{"compound": "P6Si12W", "space_group": "R-3, rhombohedral", "method": "r²SCAN", "calculated E_gap [eV]": 0.00}
{"compound": "Mg3Se2Te", "space_group": "P6_3/mmc, hexagonal", "method": "HSE06", "calculated E_gap [eV]": 1.58}
{"compound": "Al6O12Te", "space_group": "P-1, triclinic", "method": "HSE06", "calculated E_gap [eV]": 4.46}
{"compound": "Ge2Re4Si5", "space_group": "P-4c2, tetragonal", "method": "HSE06", "calculated E_gap [eV]": 1.22}
{"compound": "MnO4Ta", "space_group": "Cmmm, orthorhombic", "method": "HSE06", "calculated E_gap [eV]": 2.91}
{"compound": "B2CaO4(I)", "method": "GW (G₀W₀@r2SCAN)", "calculated E_gap [eV]": 8.48}
{"compound": "Co2La3NbO9", "space_group": "P2_1/c, monoclinic", "method": "r2SCAN+U", "calculated E_gap [eV]": 2.75}
{"compound": "2H delafossite CoCuO2", "method": "r²SCAN", "calculated E_gap [eV]": 1.05}
{"compound": "zinc-blende CuI", "method": "HSE06", "calculated E_gap [eV]": 2.72, "expt.": "band gap 2.95 eV"}
{"compound": "PSe", "space_group": "P2_1/c, monoclinic", "method": "HSE06", "calculated E_gap [eV]": 2.91}
{"compound": "As2KPZn4", "space_group": "P4/mmm, tetragonal", "method": "r²SCAN", "calculated E_gap [eV]": 0.23}
{"compound": "As4Ga2SnZn", "space_group": "I-4, tetragonal", "method": "HSE06", "calculated E_gap [eV]": 0.95}
{"compound": "Li2O2Ti", "space_group": "P6_3/mmc, hexagonal", "system": "start: r²SCAN", "method": "GW (G₀W₀@r2SCAN)", "calculated E_gap [eV]": 1.62}
{"compound": "pyrochlore O7Y2Zr2", "method": "G0W0 with spin-orbit coupling", "calculated E_gap [eV]": 4.94}
{"compound": "CsO3Pa", "space_group": "Pm-3m, cubic", "method": "HSE06", "calculated E_gap [eV]": 4.78}
{"compound": "CdO2", "space_group": "Pnnm, orthorhombic", "method": "HSE06", "calculated E_gap [eV]": 2.66}
{"compound": "ordered Bi2Te1.5S1.5", "space_group": "R3m, rhombohedral", "method": "HSE06+D3", "calculated E_gap [eV]": 0.56, "expt.": "Bi2Te1.5S1.5 (alloy, R-3m): band gap 0.2 eV (ARPES at 10-80 K)"}
{"compound": "Bi2BrI2PTe3", "space_group": "Cm, monoclinic", "method": "HSE06", "calculated E_gap [eV]": 1.43}
{"compound": "BeTa2SiO8", "space_group": "I-4m2", "method": "HSE06", "calculated E_gap [eV]": 4.77}
{"compound": "Bi(IO3)(SO4)", "space_group": "P21/c", "method": "DD-r2SCANH with spin-orbit coupling", "calculated E_gap [eV]": 5.05}
{"compound": "Cu2GeMgTe4", "space_group": "I-42m, tetragonal", "method": "HSE06", "calculated E_gap [eV]": 0.87}
{"compound": "Bi2CCa6", "space_group": "P4/mmm, tetragonal", "method": "HSE06", "calculated E_gap [eV]": 0.55}
{"compound": "AgB2CuSe4", "space_group": "P222_1, orthorhombic", "method": "r²SCAN", "calculated E_gap [eV]": 1.85}
{"compound": "RhRu3Sc3Sn", "space_group": "R-3m, rhombohedral", "method": "r²SCAN", "calculated E_gap [eV]": 0.00}